First-principles data

Within r2SCAN+SOC, cubic Y3ScAu4 (space group Im-3m, no. 229) (remark: doubtful: it includes the strain energy of another functional's geometry) is found to have a formation energy of -0.92 eV per atom.

trigonal FeNiPBr (space group P3m1, no. 156) was studied in LDA (remark: doubtful: it includes the strain energy of another functional's geometry), where its formation energy equals -0.32 eV per atom.

LaZrNO2 (space group I212121) was studied in SevenNet-l3i5 (machine-learned potential), where its formation energy equals -2.74 eV per atom.

rhombohedral Sn6GePb9 (space group R3m, no. 160) was studied in PET-MAD-S 1.6 (machine-learned potential), where its formation energy equals 0.14 eV per atom.

trigonal LiSi2 (space group P-3m1, no. 164) was studied in RPBE, where its formation energy equals 0.06 eV per atom.

Within PBE+U, rhombohedral Cs2Mn3CoF12 (space group R-3m, no. 166) is found to have a formation energy of -2.86 eV per atom.

trigonal Hf2VN3 (space group P-3m1, no. 164) was studied in WC (remark: doubtful), where its formation energy equals -1.89 eV per atom.

orthorhombic In3Ga3PAs5 (space group Pmm2, no. 25) was studied in PET-OMat-S (machine-learned potential), where its formation energy equals -0.27 eV per atom.

hexagonal AuMnP (space group P-62m, no. 189) was studied in WC (remark: doubtful: it includes the strain energy of another functional's geometry), where its formation energy equals 0.14 eV per atom.

Within LAK, hexagonal Pt3Pd3GeSi2 (space group P-62m, no. 189) (remark: doubtful: it includes the strain energy of another functional's geometry) is found to have a formation energy of -0.58 eV per atom.

Within r2SCAN, monoclinic Nb2VRe (space group P2/m, no. 10) (remark: doubtful: it includes the strain energy of another functional's geometry) is found to have a formation energy of -0.16 eV per atom.

hexagonal Ni2SbBr (space group P-6m2, no. 187) was studied in PBEsol, where its formation energy equals -0.07 eV per atom.

GeCO4 (space group F-43m) was studied in r2SCAN, where its formation energy equals -1.08 eV per atom.

tetragonal perovskite monostrontium ruthenate (space group I4/mcm, no. 140) was studied in r2SCAN (remark: doubtful), where its formation energy equals -2.05 eV per atom.

Within PET-OMat-S (machine-learned potential), NbTi3Si4 (space group Pmmm) is found to have a formation energy of -0.49 eV per atom.

Within PBE, orthorhombic TaNbRu5Ir (space group Pmm2, no. 25) is found to have a formation energy of -0.26 eV per atom.

monoclinic In4Ga3AlN8 (space group Pm, no. 6) was studied in PET-OMat-S+D3(BJ) (machine-learned potential), where its formation energy equals -0.38 eV per atom.

tetragonal MnCuInAl (space group P4mm, no. 99) was studied in PET-OMat-S (machine-learned potential), where its formation energy equals -0.04 eV per atom.

Within PBEsol, cubic NbRu2Al (space group Fm-3m, no. 225) is found to have a formation energy of -0.63 eV per atom.

Within SevenNet-l3i5 (machine-learned potential), thortveitite-type In2Ge2O7 (space group C2/m) is found to have a formation energy of -1.63 eV per atom.

Within WC, orthorhombic SnGeSi2O8 (space group Amm2, no. 38) (remark: doubtful: it includes the strain energy of another functional's geometry) is found to have a formation energy of -2.03 eV per atom.

orthorhombic AgHg2GaS4 (space group Pmn2_1, no. 31) was studied in PET-OMAD-S (machine-learned potential), where its formation energy equals -0.36 eV per atom.

Within PBE, B2 TiCo (space group Pm-3m, no. 221) (remark: doubtful) is found to have a formation energy of -0.40 eV per atom. As measured, it has a formation enthalpy of -82.6 kJ/mol (298 K, direct synthesis calorimetry).

LuTiCo11 (space group Imm2) was studied in PBE, where its formation energy equals -0.15 eV per atom.

triclinic Al5GaWO12 (space group P1, no. 1) was studied in PBEsol (remark: doubtful: it includes the strain energy of another functional's geometry), where its formation energy equals -2.62 eV per atom.

Within PBEsol, monoclinic potassium hexachlorostannate(IV) is found to have a formation energy of -1.54 eV per atom. In experiments on K2SnCl6 (Fm-3m), the formation enthalpy is -1518 kJ/mol, or -1.748 eV/atom (single crystal, 298 K).

Within PET-MAD-S 1.6 (machine-learned potential), GeSi5N8 (space group R-3m) is found to have a formation energy of -0.94 eV per atom.

Within PBEsol, orthorhombic BaPbZrHfO6 (space group Pmmm, no. 47) is found to have a formation energy of -3.01 eV per atom.

rhombohedral SmYO2F2 (space group R3m, no. 160) was studied in PBEsol, where its formation energy equals -3.73 eV per atom.

rhombohedral VSn3S7Te (space group R3m, no. 160) was studied in SevenNet-0 (machine-learned potential), where its formation energy equals -0.46 eV per atom.

Within SCAN, AuGaO3 (space group C2/c) (remark: doubtful: it includes the strain energy of another functional's geometry) is found to have a formation energy of -1.03 eV per atom.

monoclinic ordered Ba0.25Ca0.75O (space group C2/m, no. 12) was studied in MACE-MPA-0 (machine-learned potential), where its formation energy equals -2.88 eV per atom.